Calculated properties

Calculations on Y₃O₂ in Immm, no. 71 with r2SCAN meta-GGA yield an E_form of -2.40 eV atom⁻¹.
With r2SCAN meta-GGA, we obtain for Gd₄Al₂O₉ in P2₁/c, no. 14 a crystal density of 6.47 g cm⁻³, an energy above the convex hull of competing phases of 19 meV per atom and a cohesive energy per atom of 6.86 eV atom⁻¹.
With r2SCAN meta-GGA, we obtain for RbNb₄O₁₀ in C2/m, no. 12 (remark: the magnetic order is undecided) a total magnetic moment per atom of 0.06 μB per atom.
With r2SCAN meta-GGA, we obtain for NaCuO in I4/mmm, no. 139 an atomic volume of 14.9 Å^3/atom. Measurements on it find a volume of 15.27 Å³/atom (diffraction).